{"formula": "SnS", "sg": "P213", "xc": "r2SCAN meta-GGA", "mean atomic volume [A^3/atom]": 27.6, "experiment": "SnS (Pnma): volume = 24.19 Å³/atom (diffraction)"}
{"formula": "SbC2H2I3", "sg": "R-3m", "xc": "PBE with spin-orbit coupling", "E_inv (PBE, < 0 if inverted) [eV]": -1.02}